Within MACE-MPA-0 (machine-learned potential), TaAlN2 (P-3m1) is found to have an elastic modulus C44 of 106.3 GPa, a νH of 0.262, a vL (polycrystal) of 6.838 km s⁻¹, a S-wave velocity of the polycrystalline material of 3.884 km s⁻¹ and a Debye temperature from elastic constants of 601.1 K. Ba3Ni4Ga4 (I-43m) was studied in PBE, where its max. atomic spin moment ms equals 0.000 μB. A nanosheet of HfNbS4 (+2.4% uniaxial strain along the shortest lattice vector) was studied in SevenNet-l3i5 (machine-learned potential), where its strain energy per atom equals 4.052 meV atom⁻¹ and its uniaxial stress (tension positive) equals 1.500 N/m. Within TPSS, LaYFe2O6 (P4/mmm) (remark: doubtful: it includes the strain energy of another functional's geometry) is found to have a ΔEf of -2.4 eV/atom. Within PBEsol, LaLuSi2O7 (C2) (+2.25% [100]/[010] shear strain) is found to have a theoretical E_gap of 4.6 eV. Sr4As2O (I4/mmm) was studied in PBE, where its mass density equals 4.369 g/cm^3, its nearest-neighbor distance averaged over all atoms equals 2.758 angstrom, its unit cell dimension a equals 4.882 angstrom, its cell parameter along the c axis equals 16.47 angstrom and its ⟨dNN⟩ (As site, 9-fold coordination) equals 3.380 angstrom. In experiments on it, a = 4.831 Å. Within PBE, PdAuSn8 (C222) (+1.12% [001]/[100] shear strain) is found to have a shear stress of 0.276 GPa. bismuth niobate (Pnna) was studied in LDA, where its theoretical E_gap equals 3.0 eV. When it is measured, the band gap is 3.08 eV (powder, diffuse reflectance). Within r²SCAN, WC-type niobium nitride (P = 12 GPa) is found to have a DOS within ~0.2 eV of EF of 0.088 states/eV per atom. Within PBE, TlGaSeTe (Fmmm) (-1% [100] uniaxial strain) is found to have a V/N of 30 Å³/atom. In6P5As (P-4m2) was studied in LDA, where its V/N equals 25 Å³/atom. Al8P5As3 (Pm) was studied in PBE, where its V/N equals 22 Å³/atom. Within MACE-MPA-0 (machine-learned potential), Cd3Ga2SnO8 (Cm) (under biaxial strain of +2% in the (100) plane, other dimensions fixed) is found to have a strain energy per atom of 8.621 meV atom⁻¹ and a mean biaxial stress (tension positive) of 4.911 GPa. Cs2AuSbBr6 (P4/mmm) was studied in PBEsol, where its mass density equals 5.153 g/cm^3, its nearest-neighbor distance averaged over all atoms equals 2.945 angstrom, its unit cell dimension a equals 5.491 angstrom, its cell parameter along the c axis equals 11.37 angstrom and its ⟨dNN⟩ (Br site, 2-fold coordination) equals 2.778 angstrom. Within PBEsol, VMoGeSi3 (Amm2) is found to have a ΔEf of -0.5 eV/atom. Within PBE, AgInS2 (R-3m) is found to have a V/N of 21 Å³/atom. In experiments on AgInS2 (R-3m), the volume is 19.76 Å³/atom (diffraction). Within WC, hafnium oxide (P4_2/nmc) is found to have a V/N of 11 Å³/atom. In experiments on HfO2 (P21/c), the volume is 11.53 Å³/atom (diffraction). WMoS4 (P-6m2) (under biaxial strain of +2.25% in the (0001) plane, other dimensions fixed) was studied in GFN1-xTB (tight binding) (remark: doubtful: it relaxed to a cell whose proportions differ from the given one's by over 8%), where its strain energy per atom equals 11.42 meV atom⁻¹ and its mean biaxial stress (tension positive) equals 4.534 GPa. Within PBE, WS3 (P4/ncc) is found to have a mass density of 4.220 g/cm^3, a nearest-neighbor distance averaged over all atoms of 2.227 angstrom, a unit cell dimension a of 5.849 angstrom and a d_min(W–any atom) of 2.122 angstrom. W2MoN3 (P-6m2) (-2% [1-100] uniaxial strain) was studied in MACE-MPA-0 (machine-learned potential), where its V/N equals 10 Å³/atom. LiInPI (R3m) (P = 1 GPa) was studied in HSE06@PBE, where its theoretical direct band gap equals 1.620 eV. Within SevenNet-0 (machine-learned potential), rubidium cadmium fluoride (Pm-3m) (with the lattice vectors of RbMnF3) is found to have a shear modulus (VRH average) of 26.72 GPa, a Hill Young's modulus EH of 73.63 GPa, an elastic modulus C11 of 185.4 GPa, an elastic modulus C12 of 57.58 GPa, an elastic modulus C44 of 13.53 GPa and a maximum zone-centre phonon frequency ω_max of the modelled cell of 578.4 cm^-1. In the lab, unstrained RbCdF3 (Pm-3m) shows a C11 of 109.6 GPa, a C12 of 37.3 GPa and a C44 of 20.4 GPa. In the lab, unstrained RbCdF3 (cubic perovskite, Pm-3m) shows a shear modulus of 25.7 GPa (298 K, Hill average of single-crystal elastic constants, ultrasonic pulse). BiVO4 (Cmmm) was studied in PBE, where its mass density equals 6.824 g/cm^3, its nearest-neighbor distance averaged over all atoms equals 1.961 angstrom, its unit cell dimension a equals 7.040 angstrom, its lattice parameter b equals 7.133 angstrom, its cell parameter along the c axis equals 3.139 angstrom and its ⟨dNN⟩ (V site, 6-fold coordination) equals 1.935 angstrom. As measured, BiVO4 (pucherite, Pbcn) has a density of 6.57 g/cm³. TaTi2C3 (Immm) was studied in PET-OMat-S (machine-learned potential), where its ΔEf equals -0.9 eV/atom. InGa3Al2P2As4 (P1) (P1-ordered, unlike-pair fraction 43%) was studied in GFN1-xTB (tight binding), where its V/N equals 23 Å³/atom. Within GFN1-xTB (tight binding), Ge7SiC8 (P3m1) (-0.8% biaxial strain in the (0001) plane) is found to have a DOS within ~0.4 eV of EF of 0.202 states/eV per atom, a strain energy per atom of 1.613 meV atom⁻¹ and a mean biaxial stress (tension positive) of -2.434 GPa. MgCd2ZnO4 (Cm) (P = 20 GPa) was studied in HSE06@PBE, where its theoretical direct band gap equals 2.234 eV. Within PBE, Hf3ZrO8 (P-4m2) ((001) in-plane biaxial strain of -3%) is found to have a V/N of 11 Å³/atom. Ni7Al2Sn2 (P-6m2) was studied in MACE-MPA-0 (machine-learned potential), where its ΔEf equals -0.3 eV/atom. HfZrV2Si4 (Pmm2) (P = 10 GPa) was studied in r²SCAN, where its unit cell dimension a equals 3.507 angstrom, its lattice parameter b equals 7.160 angstrom, its cell parameter along the c axis equals 4.685 angstrom, its mass density equals 6.832 g/cm^3, its nearest-neighbor distance averaged over all atoms equals 2.493 angstrom and its d_min(Si–first shell) equals 2.425 angstrom. Within r²SCAN, gamma-pentaniobium trisilicide (remark: doubtful: the average over energy may be far from the value at the Fermi level itself, and can even change the other way) is found to have a DOS within ~0.4 eV of EF of 0.640 states/eV per atom. TaVNb2O10 (Cm) (P = 5 GPa) was studied in vdW-DF-cx (remark: doubtful: the cells may differ in a second way, such as a distortion that only some of them made, so their differences needn't come from the stated change), where its directional harmonic mean hole mass ⟨1/mh*⟩⁻¹ equals 2.024 m_0.